First-principles data

* HfGeSi$_2$O$_8$ (space group P2): r2SCAN calculated density 5.888 g/cm³, average nearest-neighbor distance 1.812 Å, a 5.178 Å, lattice parameter b 5.216 Å, c 5.187 Å, angle between the a and c axes of the conventional cell 118.8 deg
* TiHfPb$_2$O$_6$ (space group P4mm): HSE06 calculated energy band gap 3.8 eV
* RhO$_2$ (space group I4$_1$/amd): PBE mean atomic volume 12 Å³/atom
* In$_2$Sc$_2$YN$_5$ (space group P$\bar{1}$): SevenNet-l3i5 (machine-learned potential) Hill shear modulus 87.88 GPa, Hill Young's modulus E$_H$ 224.9 GPa, highest zone-center phonon frequency of the computed cell 566.1 1/cm, energy difference ΔE with respect to the C2/m ordered configuration 7.899 meV atom⁻¹, ν$_{VRH}$ 0.280, v$_L$ (polycrystal) 6.816 km/s
* CuCoGeSi (space group Pmc2$_1$), uniaxially strained by -2.4% along [010]: optB88-vdW calculated energy band gap 0.0 eV
* NbVO$_4$ (space group Cmmm), +2% biaxial (100) strain at constant perpendicular cell length: PBE DOS within ~0.2 eV of E$_F$ 0.592 states/eV per atom, spin polarization near the Fermi level 91.21 %, largest atomic spin magnetic moment 1.695 μB, total energy per atom referenced to zero strain 12.12 meV atom⁻¹, average in-plane stress (σ$_{xx}$ + σ$_{yy}$)/2 (tensile > 0) 8.507 GPa
* ordered InTe$_{0.5}$Se$_{0.5}$ (space group R3m): PBE+D3(BJ) bulk modulus K 25 GPa
* Fe3CoB2 (space group Fmm2), +1.6% uniaxial strain along [010]: PBE a 4.194 Å, lattice parameter b 7.199 Å, c 7.121 Å, calculated density 7.665 g/cm³, average nearest-neighbor distance 2.138 Å, shortest Co nearest-neighbour distance 2.161 Å
* Sr$_2$SbF (space group P4/mmm): PBE mean atomic volume 30 Å³/atom
* M-TaYO$_4$: LDA calculated E$_g$ (direct) 4.067 eV; vs observed: band gap 5.0 eV (transmittance)
* Al$_3$InZn$_2$O$_8$ (space group R$\bar{3}$m): PBEsol formation enthalpy -2.4 eV per atom
* Cu$_5$Pd (space group C2/m), (010) biaxial strain, ε = +0.8%: PET-OMAD-S (machine-learned potential) total energy per atom referenced to zero strain 1.151 meV atom⁻¹, average in-plane stress (σ$_{xx}$ + σ$_{yy}$)/2 (tensile > 0) 1.919 GPa
* PdS$_2$ (space group Pbca), (001) biaxial strain, ε = +2%: vdW-DF-cx DOS within ~0.4 eV of E$_F$ 0.328 states/eV per atom
* InB$_2$N$_2$P (space group P3m1): PBEsol (remark: without LO-TO splitting) highest phonon wavenumber at q = 0 (without LO–TO splitting) 961 1/cm
* Al$_3$Cu (space group C2/m), uniaxially strained by +2.4% along [100]: PBEsol DOS within ~0.2 eV of E$_F$ 0.354 states/eV per atom, total energy per atom referenced to zero strain 1.576 meV atom⁻¹, applied uniaxial stress (σ > 0 for tension) 1.294 GPa
* Hf$_3$CN$_2$ (space group P$\bar{3}$m1): PBEsol mean atomic volume 12 Å³/atom
* orthorhombic PtSi: PBE mean atomic volume 15 Å³/atom; vs observed: volume 14.95 Å³/atom (diffraction)
* cubic BaTiO3 (space group Pm-3m): PBEsol formation enthalpy -3.3 eV per atom; vs observed: BaTiO3 (P4mm): formation enthalpy -1660 kJ/mol (298 K, Barin's thermochemical tables)
* HfPbLa$_2$O$_6$ (space group R$\bar{3}$), at p = 3 GPa: PBEsol+SOC calculated E$_g$ (direct) 2.316 eV
* AlGa$_4$InP$_6$ (space group R3): PET-OMat-S+D3(BJ) (machine-learned potential) mean atomic volume 21 Å³/atom
* ordered SnS$_{1.25}$Se$_{0.75}$ (space group R3m): GLLB-SC calculated E$_g$ (direct) 1.518 eV; vs observed: SnS1.25Se0.75 (alloy, P-3m1): optical gap 1.71 eV (300 K, piezoreflectance)
* Au$_2$C (space group P4$_2$/mnm): PET-MAD-S 1.6 (machine-learned potential) formation enthalpy 1.4 eV per atom
* In$_2$S$_3$ (space group R$\bar{3}$): CHGNet 0.3.0 (machine-learned potential) (remark: without LO-TO splitting) highest phonon wavenumber at q = 0 (without LO–TO splitting) 228 1/cm; vs observed: In2S3 (beta, I41/amd): highest zone-centre phonon 368 cm⁻¹ (300 K, Raman)
* AuAlO2 (space group R-3m): revPBE+D3(BJ) mean atomic volume 11 Å³/atom